NbFeP (F4̄3m)
functional: GGA-PBEsol
remark: doubtful
static k value: 39.2

tetragonal hafnium dioxide
functional: r²SCAN+rVV10
V/N: 10.8 A^3/atom
measured: HfO2 (P21/c): volume 11.53 Å³/atom (diffraction)

wurtzite-derived Zn₃MoN₄
functional: r²SCAN
unit-cell parameter a: 6.506 Å
b: 5.631 Å
unit-cell parameter c: 5.304 Å
mass per unit volume: 5.950 g/cc
mean nearest-neighbor separation: 1.925 Å
measured: a = 6.549, b = 5.673, c = 5.311 Å (295 K, diffraction, on the paper's own axes)

Pd₂InSb (Pmma), +1% (010) biaxial strain
functional: CHGNet 0.3.0 (machine-learned potential)
V/N: 20.7 A^3/atom